DFT results

Formula	Space group	System	experiment	Theory	Remark	Theoretical band gap [eV]
trigonal HfVS₄	P-3m1	(0001) biaxial strain, ε = +2%	-	PBE+D3(BJ)	-	0.00
HfMn6Sn6	P6/mmm	-0.75% biaxial strain in the (0001) plane	-	PBE	-	0.00
CuAlTe2	I-42d	-	band gap = 2.06 eV	HSEsol	-	2.17
cubic K₂InBiI₆	Fm-3m	-	-	PBEsol	doubtful: the gap is so narrow that the bands may be crossed or inverted	0.06
trigonal SiSSe	P3m1	-	-	HSE06	-	1.34
monoclinic Al₅PAs₄	Cm	constrained to the Ga₅PAs₄ lattice	-	r2SCAN	-	1.78
rhombohedral Sc₂InGaO₆	R-3	R-3-ordered, unlike-pair fraction 100%	-	revTPSS	-	3.74
trigonal Hf₂Sn₂PtTe₁₀	P3m1	-	-	HSE06	-	0.00
monoclinic Ge₈Si₇C	Cm	-	-	MS2	-	0.00
trigonal WHfS₃Te	P3m1	pressurized to 1 GPa	-	r2SCAN+D3(BJ)	-	0.00
monoclinic Pb₃As₂O₈	C2	-	-	HSE06	-	4.72
orthorhombic In₂AlP₂As	Imm2	-	-	rSCAN	-	1.47
orthorhombic PtNiSi₂	Pmn2₁	-3% strain applied along the [010] axis	-	vdW-DF-cx	-	0.00
In2GaP3	Imm2	-	-	GW (G0W0 from PBE)	-	1.55
zincblende AlN	-	+1% strain applied along the [001] axis	unstrained AlN (zinc blende, F-43m): band gap = 5.34 eV (indirect)	GW (G0W0 from PBE)	-	4.57
trigonal NbS₂	P-3m1	-	NbS2 (P63/mmc): band gap = 0 eV (a metal, no gap)	r2SCAN+rVV10	-	0.00
moschelite (HgI)	-	[100] axis strained by +1.5%, remaining dimensions unchanged	HgI (I4/mmm): band gap = 2.37 eV (at 300 K, by optical absorption, on a single crystal)	HSE06@PBE	-	2.26
tetragonal Cs₂SiBrI₅	I4mm	-	-	PBEsol	-	0.16
cubic Cs₂PtAuO₆	Fm-3m	-	-	PW91	-	0.00
rhombohedral BaTiNi₂Sb₂	R3m	-2% strain applied along the [0001] axis	-	PBE	-	0.00
monoclinic GeSn₅N₈	Pm	-	-	vdW-DF2	doubtful: the gap is so narrow that the bands may be crossed or inverted	0.08
trigonal Y₂InN₃	P-3m1	pressurized to 5 GPa	-	GW (G0W0 from LDA)	-	2.17
monoclinic ZnCdSSe	Pm	[010] axis strained by +2%, remaining dimensions unchanged	Cd0.5Zn0.5S0.5Se0.5 (wurtzite, P63mc): band gap = 2.43 eV (film, 300 K, optical transmission)	PBE	-	0.83
monoclinic SnGe₃Se₄	Pm	(001) in-plane biaxial strain of +3%, no out-of-plane cell relaxation	-	PBE0	-	2.00
rhombohedral InGa₂AlSe₆	R3	-	-	revPBE+D3(BJ)	-	0.00
hexagonal GaBN₂	P-62m	-	-	LDA	-	2.19
Mg3B2O6	Pnnm	+1.5% biaxial strain in the (010) plane	-	HSE06@PBE	-	7.15
tetragonal Zr₂PbSiO₈	I-4m2	+0.8% strain applied along the [001] axis	-	PBE0@PBE	-	4.53
PbFCl-type ZrOS	-	(001) in-plane biaxial strain of +1.5%, no out-of-plane cell relaxation	-	GW (G0W0 from PBE)	-	1.78
cubic MgZn	Pm-3m	pressurized to 5 GPa	MgZn (phase not stated) at ambient pressure: band gap = 0 eV (metallic, no gap)	AM05	-	0.00
orthorhombic CdZn₂S₃	Imm2	(100) in-plane biaxial strain of +1%, no out-of-plane cell relaxation	-	PBE+D3(BJ)	-	1.43
3R-MoS2	R3m	-	-	LDA	-	0.66